DFT results

DFT (LDA) predicts that AlPS4 [I222, orthorhombic] (remark: doubtful: it relaxed to a cell whose proportions differ from the given one's by over 8%) has a V/N of 22.2 Å³ per atom. Experiment gives AlPS4 (P222) a volume of 23.99 Å³/atom (diffraction). DFT-HSE06 gives YHfPtPd [F-43m, cubic] a V/N of 19.7 Å³ per atom. MACE-MPA-0 (machine-learned potential) gives Ba2HfZrSi2O10 [P-1] a V/N of 14.8 Å³ per atom. MS-B86bl gives Mg2Y6Ga3Si [I4mm] a V/N of 24.2 Å³ per atom. DFT-r2SCAN gives Ba9Te2Se [C2/m] a V/N of 57.6 Å³ per atom. DFT-PBEsol gives In2GaAlSb3As [P1, triclinic] (-1% biaxial strain in the (001) plane) a V/N of 29.6 Å³ per atom. MS0 predicts that PdSn2 [Fm-3m, cubic] (-1.5% uniaxial strain along [001]) has a V/N of 22.0 Å³ per atom. Experimentally, unstrained PdSn2 (I41/acd) has a volume of 21.37 Å³/atom (diffraction). r2SCANh+SOC gives CaAg2SiSTe3 [Cm] a V/N of 29.5 Å³ per atom. DFT-PBEsol gives CaYCuAg [F-43m, cubic] a V/N of 21.9 Å³ per atom. SOGGA gives ZrGa2 [Cmcm, orthorhombic] a V/N of 17.7 Å³ per atom. Measurements on ZrGa2 (Cmmm) find a volume of 17.69 Å³/atom (diffraction). rev-vdW-DF2 gives Au2CuSn [R3m, rhombohedral] (-1.5% biaxial strain in the (10-10) plane) a V/N of 19.0 Å³ per atom. DFT-HSE06 predicts that ScPd2Au [P4/mmm, tetragonal] has a V/N of 16.3 Å³ per atom. DFT-HSE06 predicts that SrW2Si2C [P4/mmm, tetragonal] has a V/N of 16.4 Å³ per atom. DFT (LDA) predicts that YAuZnIn [F-43m] has a V/N of 19.2 Å³ per atom. rVV10 predicts that PF5 [P63/mmc, hexagonal] (remark: doubtful: two programs disagree under rVV10) has a V/N of 13.2 Å³ per atom. DFT-r2SCAN predicts that CuPd2In3 [P-3m1, trigonal] has a V/N of 17.2 Å³ per atom.